crystal & symmetry & case & theory & remark & result & measured \\
\hline
WAl$_5$ & P6$_3$22 & neutral $\mathrm{Al_{W}}$ center, 36-atom cell, Al-rich & revTPSS & doubtful: it includes the strain energy of another functional's geometry & E$_f$ 1.09 eV & - \\
AlIn5P3As3 & Pm & - & PBEsol & - & average distance between In and its 4 nearest neighbours 2.577 Å; average distance between Al and its 4 nearest neighbours 2.473 Å & - \\
Cd$_3$SSe$_2$(11-20) surface & P-3m1 & 5.9 Å film & RPBE & doubtful: it includes the strain energy of another functional's geometry & surface energy per unit area 0.49 J/m² & - \\
PtNiGe$_2$ & Pmn2$_1$ & - & PBEsol & - & E$_f$ -0.43 eV atom⁻¹ & - \\
MgTe (magnesium telluride) & - & (110)-oriented film, about 12 Å thick, with Se for the outermost Te & HSE06@PBE & - & ionization potential 5.01 eV & - \\
InGaAlAs3 & Pmm2 & neutral In vacancy (site 1 of 2), 24-atom cell, from the pure elements & PET-MAD-S 1.6 (machine-learned potential) & - & E$_f$ 3.81 eV & - \\
ordered MoSTe$_{0.5}$Se$_{0.5}$ & P3m1 & neutral $\mathrm{Mo_{Se}}$ center (site 2 of 2), 36-atom cell, from the pure elements & rev-vdW-DF2 & - & E$_f$ 4.55 eV & - \\
L10 NiFe & P4/mmm & (110) surface, 7.1 Å film & PBE & - & surface energy per unit area 2.35 J/m² & - \\
ordered Mg$_{0.8}$Zn$_{0.2}$O(001) surface & Immm & 7.5 Å film & PBEsol & - & theoretical energy gap 1.54 eV & - \\
MoSiC2 & P63mc & (11-20) surface, 7.8 Å film & PET-OMat-S (machine-learned potential) & - & surface energy per unit area 1.87 J/m² & - \\
HfTiGe2Si2 & F222 & (110) surface, 6.6 Å film & PET-MAD-S 1.6 (machine-learned potential) & - & surface energy per unit area 1.60 J/m² & - \\
Na$_2$Ag$_3$Cl$_5$ & C2/m & - & PET-OMAD-S (machine-learned potential) & - & V/N 20.8 Å^3/atom & - \\
GeP (germanium monophosphide) & C2/m & - & PBE+D3(BJ) & doubtful & electron effective mass m* 0.26 m_0 & - \\
C1b NiMnSb(110) surface & - & 10.4 Å film & PBEsol & doubtful: the average over energy may be far from the value at the Fermi level itself, and can even change the other way & spin polarisation near the Fermi level 65.69 % & - \\
ordered HfSe$_{1.5}$Te$_{0.5}$ & P3m1 & $\mathrm{As_{Se}}$ center (site 2 of 3), 1 in 12 & vdW-DF2 & - & near-Fermi-level density of states (DOS, window half-width ≈ 0.4 eV) 0.214 states/eV per atom & - \\
hexagonal gadolinium(III) chloride(0001) surface & - & 8.1 Å film & HSE06 & - & total magnetic moment per atom 1.75 μB per atom & - \\
LiCd & Fd-3m & $\mathrm{Ga_{Li}}$ center, 1 in 16 & LDA & - & near-Fermi-level density of states (DOS, window half-width ≈ 0.4 eV) 0.301 states/eV per atom & - \\
TiAu$_3$ & I4/mmm & - & revPBE & - & near-Fermi-level density of states (DOS, window half-width ≈ 0.2 eV) 0.808 states/eV per atom; mean Fermi speed 3.383 10⁵ m/s; largest local magnetic moment (spin contribution) 0.026 Bohr magnetons & - \\
WSiC$_2$ & P3m1 & - & r2SCAN+rVV10 & - & near-Fermi-level density of states (DOS, window half-width ≈ 0.4 eV) 0.371 states/eV per atom & - \\
LiPS$_3$ & C2/m & - & MACE-MPA-0 (machine-learned potential) & - & V/N 22.1 Å^3/atom & volume 20.67 Å³/atom (diffraction) \\
Zn3STe2 & I-4m2 & (100) surface, 6.3 Å film & PBEsol & - & ionization potential 5.25 eV & - \\
AgAuF$_4$ (silver tetrafluoroaurate) & I4/mcm & - & LAK & doubtful: it includes the strain energy of another functional's geometry & E$_f$ -1.49 eV atom⁻¹ & - \\
NaNbO3 & R3c & N substituting for O, 1 in 18 & r2SCAN+D3(BJ)-ATM & - & total spin moment m$_s$ of the cell 1 Bohr magnetons; largest local magnetic moment (spin contribution) 0.592 Bohr magnetons & - \\
ThSiO$_4$ (thorium orthosilicate) & - & (110)-oriented film, about 13 Å thick & LDA & - & ionization potential 7.36 eV & - \\